DFT results

Formula; Space group; System; experiment; Functional; Remark; Result
TaFeSi; #62; -; -; r2SCAN; -; volume 13 Å³/atom
Ni3Te2Se4; C2/m; -; -; HSE06; -; density of states within about 0.2 eV of the Fermi level 0.406 states/eV per atom
TaRh2Ni; P4/mmm; neutral H interstitial, 32-atom cell, from the pure elements; -; PBEsol; -; formation energy -0.3 eV
Ni₂AuCuSn₄; #164; (101̄0) face, thickness t = 3.5 Å; -; HSE06; -; calculated band gap 0.0 eV
CoAsS; Pmn21; (010) surface, 9.1 Å film; -; HSE06; -; density of states within about 0.2 eV of the Fermi level 0.168 states/eV per atom
HfZr4TiN6; P3m1; Sn substituting for Zr (site 1 of 4), 1 in 16; -; optB88-vdW; doubtful: it includes the strain energy of another functional's geometry; substitution energy 7.3 eV
GdCo₉Si₂; #141; -; -; PET-OMat-S (machine-learned potential); -; bulk modulus 159 GPa
In₄NP₃; #156; (112̄0) face, thickness t = 10.0 Å; -; r2SCAN+D3(BJ); -; electron affinity 4.5 eV
HfZr₂CN₂; #139; (110) face, thickness t = 6.9 Å; -; r2SCAN+D3(BJ); -; density of states within about 0.2 eV of the Fermi level 0.210 states/eV per atom
NbBC; #187; -; -; r2SCAN; doubtful: the cell and its end members may not have kept one structure; energy of mixing from NbB2 and NbC2 in the P63/mmc structure -263.0 meV/atom
NbAu₂; #191; (112̄0) face, thickness t = 4.6 Å; -; HSE06; -; work function 4.9 eV
Y8C3N; R-3m; neutral Y vacancy (next to 2 C and 1 N), 24-atom cell, from the pure elements; -; PBEsol; -; formation energy 3.4 eV
hexagonal WC; #187; Nb_W, 1 in every 18 substituted; -; AM05; doubtful: it includes the strain energy of another functional's geometry; substitution energy 0.3 eV
BeZn4Te5; R3m; Li substituting for Zn (site 3 of 4), 1 in 16; -; PBEsol; -; substitution energy -0.1 eV
HfCu₄Zn₄; #139; -; -; PET-MAD-S 1.6 (machine-learned potential); doubtful: it relaxed to a cell whose proportions differ from the given one's by over 8%; "shear modulus (Hill average) 38.63 GPa; Young's modulus (Hill average) 104.0 GPa; elastic constant C11 158.4 GPa; elastic constant C12 69.42 GPa; elastic constant C13 107.5 GPa; elastic constant C33 138.2 GPa"
ordered Ga₀.₆Al₀.₄As; #12; -; -; PBEsol; -; density of states within about 0.4 eV of the Fermi level 0.455 states/eV per atom
TiMo₅N₆; #139; -; -; MACE-MPA-0 (machine-learned potential); -; "shear modulus (Hill average) 88.81 GPa; Young's modulus (Hill average) 235.9 GPa; highest zone-centre vibration of the computed cell 568.6 cm⁻¹; energy of mixing from MoN and TiN in the Pm-3m structure -41.00 meV/atom; Poisson's ratio (Hill average) 0.328; longitudinal speed of sound in a polycrystal 7.010 km/s"
CoMoP₂; #194; Co_P×, 32-site supercell, all Δμ = 0 relative to the elemental phases; -; r2SCAN+rVV10; doubtful; formation energy 2.8 eV
V3Ru; Cmcm; -; -; vdW-DF3-opt1; doubtful: it includes the strain energy of another functional's geometry; formation energy -0.3 eV/atom
UNCl; P4/nmm; O substituting for N, 1 in 8; -; PBEsol; -; "net spin moment of the cell 16.97 μB; largest spin moment on one atom 1.663 μB"
PdAuSnBi; P3m1; -; -; PET-MAD-S 1.6 (machine-learned potential); -; formation energy -0.2 eV/atom
Cs5CuBi2; R-3m; -; -; r2SCAN+rVV10; -; volume 45 Å³/atom
Sc₂Zr₂Ag; #139; (110) face, thickness t = 4.5 Å; -; r2SCAN; -; work function 3.5 eV
α-PbO2-type SnO₂; #60; Au_Sn, 1 in every 8 substituted; SnO2 (Pbcn): band gap = 3.74 eV (film, optical transmission); HSE06; -; "calculated widest gap near the Fermi level 1.545 eV; calculated gap between filled and empty levels 1.545 eV; net spin moment of the cell 1 μB; largest spin moment on one atom 0.414 μB"